CaSn3Se2S2 (P4/mmm), biaxially strained by -2% in the (001) plane by PBEsol -> strain perpendicular to the (001) plane 0.484 %
Cd2Mn3O8 (C2/m), biaxially strained by +3% in the (010) plane by LDA -> unit cell dimension a 10.94 angstrom, b lattice parameter 5.604 angstrom, length of lattice vector c 5.007 angstrom, calculated density 5.936 g/cm³, ⟨d_NN⟩ 1.925 angstrom, min. O–1NN distance 1.828 angstrom; vs experimental value: Cd2Mn3O8 (C2/m): a = 10.8, b = 5.8, c = 4.93 Å (powder X-ray diffraction, on the paper's own axes)
NbSbO5 (Cc), -0.8% biaxial strain in the (001) plane by HSE06@PBE -> calculated minimum direct band gap 3.843 eV
SnF2 (P4_12_12) by LDA -> volume per atom 15.4 Å3/atom; vs experimental value: SnF2 (P212121): volume 18.11 Å³/atom (diffraction)
SnS2, free-standing 2D crystal by HSE06 -> calculated minimum direct band gap 2.755 eV
Sr4MgHf3O10 (I-4m2) by CHGNet 0.3.0 (machine-learned potential) -> lowest zone-center optical phonon frequency (negative if imaginary) -43.80 1/cm
PdNi3 (P4/mmm) by PBE -> unit cell dimension a 2.618 angstrom, length of lattice vector c 14.13 angstrom, calculated density 9.684 g/cm³, ⟨d_NN⟩ 2.526 angstrom, min. Ni–1NN distance 2.468 angstrom, maximum distance from Ni to its first-shell neighbors 2.652 angstrom
4H-ZnSe by PBEsol (remark: without LO-TO splitting) -> ω_max(Γ) 235 1/cm; vs experimental value: ZnSe (zinc blende, F-43m): highest zone-centre phonon 205 cm⁻¹ (powder, 300 K, Raman scattering)
BaSrZrSnO6 (P4/nmm) by rigid-ion Morse (force field) -> volume per atom 14.2 Å3/atom
ZrGeSi2O8 (I-4), biaxially strained by +0.75% in the (001) plane by AM05 -> calculated VBM–CBM gap 2.25 eV
Sr2SnTiO6 (Fm-3m), under uniaxial strain of -1.2% in the [110] direction by PBEsol -> strain energy per atom 1.499 meV per atom, uniaxial stress (tension positive) -3.011 GPa
BiSbTe3, free-standing 2D crystal, +3% in-plane biaxial strain by PBEsol -> lowest zone-center optical phonon frequency (negative if imaginary) 42.12 1/cm
Al2PAs (R3m), +0.5% biaxial strain in the (0001) plane by PBEsol -> volume per atom 21.8 Å3/atom
Pd3Au3Sn2 (P-6m2) by MACE-MPA-0 (machine-learned potential) -> volume per atom 18.0 Å3/atom
Ga3Sb2P5 (R3m) by PET-OMAD-S (machine-learned potential) -> bulk modulus 66 GPa
YScHf2O7 (C2) by optB88-vdW -> conduction-band effective mass 0.52 mₑ
Sn3PtS7Se (R3m), under uniaxial strain of +0.5% in the [0001] direction by HSE06@PBE -> calculated VBM–CBM gap 1.49 eV
WVSeTe3 (P3m1) by vdW-DF-cx -> near-Fermi-level density of states (DOS, window half-width ≈ 0.2 eV) 0.292 states/eV per atom, spin polarisation in the vicinity of the Fermi level -46.29 %, highest spin magnetic moment among all atomic sites 0.971 Bohr magnetons
Ba3SrTa2O9 (P-3m1), -0.8% biaxial strain in the (11-20) plane by PET-MAD-S 1.6 (machine-learned potential) -> volume per atom 15.3 Å3/atom; vs experimental value: unstrained Ba3SrTa2O9 (P63/mmc): volume 16.34 Å³/atom (diffraction)
Au4InGe (R3) by PBEsol -> near-Fermi-level density of states (DOS, window half-width ≈ 0.2 eV) 0.343 states/eV per atom
CuTlSSe (Pmm2) by PBEsol -> bulk modulus 62 GPa
ZrGeO4 (Pmn2_1) by r2SCAN -> unit cell dimension a 3.096 angstrom, b lattice parameter 9.331 angstrom, length of lattice vector c 4.614 angstrom, calculated density 5.677 g/cm³, ⟨d_NN⟩ 1.941 angstrom, min. Zr–1NN distance 2.045 angstrom
SnGeBi2Te5 (Cm), +2.4% uniaxial strain along [100] by PBEsol -> volume per atom 32.9 Å3/atom
CsCl-type NaI by HSE06@PBE -> calculated VBM–CBM gap 3.11 eV; vs experimental value: NaI (phase not stated): band gap 5.9 eV (Tl-activated, approximate)